DFT results

## Au3Na2KP2 [R-3m]
vdW-DF results
theoretical band gap: 0.79 eV

## VTaN2 [Pmm2]
HSE06 results
theoretical band gap: 0.00 eV

## alpha-rhombohedral B, +2.4% (0001) biaxial strain
LDA results
theoretical band gap: 1.81 eV
experimental value: unstrained B (phase not stated): band gap = 1.45 eV

## ZnCaBaCs2Se4 [Cm], +1% (010) biaxial strain
DD-r2SCANH results
theoretical band gap: 3.45 eV

## Tl2LaAcSeS3 [Pm]
HSE06 results
theoretical band gap: 2.75 eV

## CuLi2RbSe2 [I4mm]
B3LYP results
theoretical band gap: 3.73 eV

## CuCaN [P4_2/mmc]
sX-LDA results
theoretical band gap: 1.68 eV

## AlScYN3 [P3m1], uniaxial ε_[1-100] = +1.6%, ε_⊥ = 0
LDA results
theoretical band gap: 0.26 eV

## Fr2AsOCl4F [I4mm], -2.4% uniaxial deformation along [001]
HSEsol results
theoretical band gap: 3.44 eV

## Mg2CaN2 [P-3m1], -2.25% uniaxial deformation along [0001]
HSE06 results
theoretical band gap: 3.36 eV
experimental value: unstrained Mg2CaN2 (trigonal P-3m1): band gap = 3.2 eV (powder, 300 K, diffuse reflectance)

## RhAsSe [P2_13], -1.5% (111) biaxial strain
HSE06 results
theoretical band gap: 1.47 eV

## Al3Au2IrTi2Hf [Amm2]
HSE06 results
theoretical band gap: 0.00 eV

## BiHgZn2I3 [Pm]
HSE06 results
theoretical band gap: 0.31 eV

## ErZnAsO [R-3m]
r2SCAN results
theoretical band gap: 0.00 eV

## rutile SnO2 [P4_2/mnm], +3% equibiaxial strain in (100), other strain components zero
HSE06 results
theoretical band gap: 2.18 eV
experimental value: unstrained SnO2 (rutile, P42/mnm): band gap = 3.6 eV (single crystal)

## CoIrMnGe [F-43m], external pressure of 3 GPa
LDA results
theoretical band gap: 0.00 eV

## MnPdLaGe2 [F222]
HSE06 results
theoretical band gap: 0.00 eV

## rock-salt CsBr [Fm-3m]
r2SCAN results
theoretical band gap: 4.89 eV
experimental value: CsBr (Pm-3m): band gap = 7.5 eV (mean value)

## NiBaPF [P4/nmm]
HISS results
theoretical band gap: 0.00 eV

## InAlN2 [P3m1], +1% biaxial strain in the (11-20) plane
PBEsol+D3(BJ) results
theoretical band gap: 0.91 eV
experimental value: Al0.5In0.5N (alloy, wurtzite, P63mc): optical gap = 2.56 eV (film, sputtered on sapphire, degenerate n-type 10^20-10^21 cm-3, Burstein-Moss shifted)

## w-BN, [1-100], [11-20] shear strain component = +1.12%
HSE06 results
theoretical band gap: 6.47 eV
experimental value: unstrained BN (h-BN, P63/mmc): band gap = 6.1 eV

## AlB4N5 [R3m]
LMBJ results
theoretical band gap: 4.36 eV

## Zn2MgO3 [I4/mmm], +2.25% equibiaxial strain in (001), other strain components zero
WC results
theoretical band gap: 1.36 eV
experimental value: Zn2MgO3 (alloy, P63mc): band gap = 3.99 eV (film, optical transmission)

## CdTiSO6 [P312]
HSE06 results
theoretical band gap: 3.59 eV

## Pt3Ru [Cmmm]
BEEF-vdW results
theoretical band gap: 0.00 eV

## Mo2WSe2Te4 [P-6m2]
LDA results
theoretical band gap: 0.67 eV

## Ru2LaP2 [I4/mmm]
r2SCAN results
theoretical band gap: 0.00 eV
experimental value: band gap = 0 eV (a metal, no gap)

## PbSiC [Imm2]
HSE06 results
theoretical band gap: 0.00 eV

## W2InCsO8 [P-3m1]
r2SCAN results
theoretical band gap: 5.30 eV

## SrNiP [P-6m2]
HISS results
theoretical band gap: 0.00 eV

## AlCuNi2 [Pmmm]
HSE06 results
theoretical band gap: 0.00 eV

## ZnCdMgO3 [P3m1], external pressure of 5 GPa
PBEsol results
theoretical band gap: 0.54 eV